| Formula | Space group | System | observed | Method | Result |
|---|---|---|---|---|---|
| Mn4Ir3Al | P4/mmm | (104) surface | - | DFT (r2SCAN) | E<sub>vac</sub> − E<sub>F</sub> 4.7 eV |
| Cr<sub>2</sub>Se<sub>2</sub>S | P2<sub>1</sub>/m, no. 11 | - | - | r2SCAN+rVV10 | net spin moment 0.0 μ_B/atom |
| CaYTiNbO6 | Cc | - | - | DFT (r2SCAN) | net spin moment 0.2 μ_B/atom |
| MgTiO2 | R-3m | - | - | DFT (r2SCAN) | volume 10 A^3/atom |
| clinopyroxene MgGeO<sub>3</sub> | - | - | MgGeO3 (Pbca): optical gap = 5.68 eV (polycrystal, 295 K, diffuse reflectance) | DFT (r2SCAN) | calculated E<sub>g</sub>^dir 3.59 eV |
| IrTaNbO<sub>7</sub> | Pna2<sub>1</sub>, no. 33 | - | - | r2SCAN+rVV10 | density 8.33 g/cm³; formation energy ΔE<sub>cp</sub> relative to the most competing phases 58 meV/atom; E<sub>coh</sub> 6.63 eV per atom; N(E<sub>F</sub>) 0.16 per eV per atom |
| Be<sub>4</sub>AlO<sub>4</sub>N | R-3m, no. 166 | - | - | r2SCANh | volume 7 A^3/atom |
| Be<sub>4</sub>Co<sub>3</sub>Al<sub>5</sub>O<sub>16</sub> | Pm, no. 6 | - | - | r2SCAN+U | K<sub>0</sub> 239 GPa |